DFT results

Formula & Space group & Functional & Calculated E_gap [eV] & expt. \\
\hline
monoclinic WO3 & P21/c & DFT-HSE06 & 2.69 & band gap 2.61 eV (monoclinic, powder, UV-vis diffuse reflectance) \\